According to r2SCAN, Sr3P6O6N8 (P-3) has a volume of 12 Å³ per atom. Experimentally, Sr3P6O6N8 (P-3) has a volume of 12.08 Å³/atom (293 K, diffraction).
According to r2SCAN, Na2BiF5 (Cm, no. 8) has a density of 4.71 g cm⁻³.